First-principles data

TiFeAs (P-62m); GGA-PBEsol; volume per atom: 13.1 Å³/atom
ScAuGa (P-62m); GGA-PBEsol; volume per atom: 17.8 Å³/atom
Lu3NbO7 (Pnma); r²SCAN; volume per atom: 12.7 Å³/atom
Ce2Ir3PdSi4 (P-4m2), at 7.5 GPa; r²SCAN (remark: doubtful); volume per atom: 16.6 Å³/atom
Na2InAlSe4 (I-4); vdW-DF3-opt2; volume per atom: 28.1 Å³/atom
Zr3Sc3Rh4In6 (Amm2), at 16 GPa; GGA-PBEsol; volume per atom: 17.4 Å³/atom
PdNb2Se6 (C2/m); rev-vdW-DF2; volume per atom: 21.6 Å³/atom
Hf3Fe2Ni (I4/mmm), I4/mmm order with 56% unlike pairs; GGA-PBEsol; volume per atom: 15.1 Å³/atom
La2Y3ScSe9 (P3m1); HSE; volume per atom: 27.2 Å³/atom
Si4CN3 (Cmmm); r²SCAN; volume per atom: 9.1 Å³/atom
Ti2Sn2S5Se3 (P3m1); PET-OMat-S+D3(BJ) (machine-learned potential); volume per atom: 21.7 Å³/atom
rhombohedral chromium(III) selenide (R-3), -2% biaxial strain in the (0001) plane; SevenNet-l3i5 (machine-learned potential); volume per atom: 20.2 Å³/atom; vs experimental value: unstrained Cr2Se3 (R-3): volume 19.49 Å³/atom (diffraction)
La2NiCuSi4 (Amm2), -1.2% biaxial strain in the (001) plane; r²SCAN; volume per atom: 18.1 Å³/atom
SrMg2Ti2O7 (P1); rigid-ion Morse (force field); volume per atom: 11.4 Å³/atom
RbTe (Pbam); HSE; volume per atom: 41.0 Å³/atom
Nb2Te9 (C2/c); HSE06+D3; volume per atom: 32.5 Å³/atom
pyrophyllite dehydroxylate (Al2Si4O11); rev-vdW-DF2; volume per atom: 13.1 Å³/atom; vs experimental value: volume 13.06 Å³/atom (diffraction)
Ti2VPtN (P4/mmm), -0.5% biaxial strain in the (110) plane; vdW-DF-C09; volume per atom: 12.8 Å³/atom
CSe2 (carbon diselenide) (P4_2/mnm), started as P41212; LDA; volume per atom: 26.4 Å³/atom
C14H14N4O6 (P-1), -1.2% uniaxial strain along [010]; rVV10; volume per atom: 8.8 Å³/atom; vs experimental value: unstrained C14H14N4O6 (P-1): volume 9.58 Å³/atom (150 K, diffraction)
KAgZn2F6 (P4/mmm); HSE; volume per atom: 13.4 Å³/atom
C8H28F6N2O4V2 (P-1), at 2 GPa; r2SCAN+D3(BJ); volume per atom: 7.8 Å³/atom
CsInMo2O8 (P-3m1), +1.2% uniaxial strain along [11-20]; HSE; volume per atom: 20.8 Å³/atom
Pb4GeS2Se3 (R-3m), -1.5% biaxial strain in the (11-20) plane; GGA-PBEsol; volume per atom: 25.4 Å³/atom